{"formula": "θ-TaN(11-20) slab", "case": "d_slab = 4.4 Å", "xc": "WC", "DOS within ~0.2 eV of EF [states/eV per atom]": 1.055}
{"formula": "Mo2Zr2S7Br", "sg": "Cm", "case": "dopants on mutually distant sites", "xc": "vdW-DF-C09", "remark": "doubtful", "DOS within ~0.4 eV of EF [states/eV per atom]": 0.365}
{"formula": "Pb3SSe2(100) slab", "sg": "Immm", "case": "d_slab = 8.5 Å", "xc": "PBEsol", "valence band maximum below the vacuum level [eV]": 4.63}
{"formula": "IrSbTe(100) slab", "sg": "Pca21", "case": "d_slab = 9.6 Å", "xc": "PBEsol", "average nearest-neighbor distance [Å]": 2.575, "distance between the top and bottom atomic planes of the slab [Å]": 7.960, "shortest nearest-neighbor distance [Å]": 2.530}
{"formula": "NaK", "sg": "Pm-3m", "xc": "r²SCAN", "DOS within ~0.4 eV of EF [states/eV per atom]": 0.566, "VRH shear modulus G [GPa]": 2.12, "isotropic Young's modulus in the Voigt–Reuss–Hill (VRH) scheme [GPa]": 5.59, "ν_VRH": 0.316}
{"formula": "GaInP2(100) slab", "sg": "Pmn21", "case": "d_slab = 8.1 Å", "xc": "PBEsol+D3(BJ)", "remark": "doubtful: it includes the strain energy of another functional's geometry", "γ_surf [J/m^2]": 0.88}
{"formula": "FeMnRu2La4Si4", "sg": "I-42m", "xc": "PBEsol", "remark": "doubtful: it includes the strain energy of another functional's geometry", "ΔEf [eV per atom]": -0.61}
{"formula": "PbSnO3", "sg": "Cmcm", "case": "neutral Pb-on-Sn antisite, 30-atom cell", "xc": "PBEsol+D3(BJ)", "calculated largest eigenvalue gap in the neighborhood of the Fermi level [eV]": 1.523, "calculated energy of the lowest unoccupied state relative to the highest occupied state [eV]": 1.523, "expt.": "undoped PbSnO3 (Fd-3m): band gap 2.8 eV (powder, UV-vis diffuse reflectance)"}
{"formula": "eta2-CuAl", "case": "Zn substitutional on Cu (site 3 of 3), substituted fraction x = 1/15", "xc": "PBEsol", "ΔE_sub [eV]": 0.73}
{"formula": "MgO(110) slab", "case": "d_slab = 9.0 Å", "xc": "PBE0@PBE", "calculated lowest direct band-gap energy E_dir [eV]": 4.340, "expt.": "bulk MgO (Fm-3m): band gap 7.7 eV (direct, optical)"}
{"formula": "ZnPTe3", "sg": "C2/m", "case": "atomically thin sheet, layer number N = 1", "xc": "PET-OMat-S+D3(BJ) (machine-learned potential)", "cleaving energy [J/m^2]": 0.33}
{"formula": "BAs", "case": "atomically thin sheet", "xc": "RPBE+D3", "electron affinity χ [eV]": 3.99}